r2SCAN+SOC gives Mo3CrN4 (P-6m2) a volume of 9.5 A^3/atom.
DFT-LDA predicts that Mg2C (Fm-3m) (-1.2% uniaxial strain along [001]) has a volume of 12.7 A^3/atom.
PET-MAD-S 1.6 (machine-learned potential) gives the Ti-W-Sn compound TiWSn4 (Fdd2) (under biaxial strain of +3% in the (001) plane) a volume of 22.0 A^3/atom.
SevenNet-l3i5 (machine-learned potential) gives GeSiC2 (P3m1) a volume of 11.3 A^3/atom.
vdW-DF-cx gives the gold indium manganese oxide AuInMn3O8 (Cm) a volume of 11.2 A^3/atom.
r²SCAN predicts that the tantalum selenide TaSe2 (Pa-3) has a volume of 21.5 A^3/atom. When TaSe2 (P63/mmc) is measured, the volume is 21.58 Å³/atom (diffraction).
GGA-PBE predicts that the Ti-V-Cu-Bi compound TiV4CuBi2 (I4/mcm) has a volume of 17.0 A^3/atom.
r²SCAN predicts that the barium aluminum hafnium oxide BaAl2HfO6 (R32) has a volume of 10.8 A^3/atom.